BaBiBO4 (space group C2/m), neutral O interstitial, 42-atom cell, from the pure elements by PBEsol (remark: doubtful: it relaxed to a cell whose proportions differ from the given one's by over 8%) => energy of formation 0.56 eV
ordered Cs0.5Rb0.5VN2 (space group F-43m) by r²SCAN (remark: doubtful) => hole effective mass (harmonic mean over directions) 0.288 m₀
IrNiSe4 (space group C2/m), Cl substituting for Se (ClSe) (next to 2 Ir and 1 Ni), 1/24 substitution by r2SCAN+rVV10 => electronic density of states near the Fermi level (within about 0.4 eV) 0.397 states/eV per atom
MnPt2Ni9, (0001) film, about 12 Å thick ({111} on the underlying cubic axes), with Pd for the outermost Ni by HSE06 => computed energy band gap 0.00 eV
As2Cu2Hf (space group P-3m1), neutral Li at an interstitial site (Li_i), vs. pure elements, 30 atoms/cell by r²SCAN => energy of formation -0.28 eV
AlP(001) (space group P42/mnm), 3.9 Å thick layer by HISS => computed energy band gap 3.47 eV; vs measured: bulk AlP (F-43m): band gap 2.45 eV (300 K, indirect absorption edge)
Cl2Rb(100) (space group I4/mmm), 4.5 Å thick layer by HISS => electron affinity (EA) 2.86 eV
Sc3Se(001) (space group Cmcm), 8.5 Å thick layer by LDA => electronic density of states near the Fermi level (within about 0.2 eV) 1.337 states/eV per atom
CaF4Mg(001) (space group C2/c), 7.8 Å thick layer by r²SCAN => ionisation energy 7.86 eV
Nb8C3N5 (space group Amm2), B substituting for C (site 2 of 3), 1 in 6 by PET-MAD-S 1.6 (machine-learned potential) => substitution energy 0.97 eV
anti-CdI2-type CTa2, Rh substituting for Ta (RhTa), 1/18 substitution by HSE06 => electronic density of states near the Fermi level (within about 0.4 eV) 0.238 states/eV per atom
BCGa2V4 (space group Pm) by SevenNet-l3i5 (machine-learned potential) => mean atomic volume 12.3 Å³/atom